LDA (VWN) predicts that VReS2Te2 in P-6m2 (+1.5% biaxial strain in the (0001) plane) has a density of states N(E) averaged over approximately E_F ± 0.2 eV of 0.550 states/eV per atom.

GGA-PBE gives CsLuS2O8 in C2/m, No. 12 (+1% biaxial strain in the (100) plane) a longest center-to-vertex distance in the Cs coordination polyhedron of 3.672 angstrom and a strain perpendicular to the (100) plane of -0.531 %.

PET-MAD-S 1.6 (machine-learned potential) gives In3PAsSb in Imm2 (+1.5% biaxial strain in the (100) plane) a strain energy E_s of 4.110 meV/atom and an average in-plane stress (tensile positive) of 1.470 GPa.

GGA-PBEsol gives Ta2O5 in Pmmn (-2.4% biaxial strain in the (001) plane) a theoretical E_g (direct) of 3.146 eV. Experiment gives unstrained Ta2O5 (Amm2) a band gap of 4.0 eV (powder, diffuse reflectance).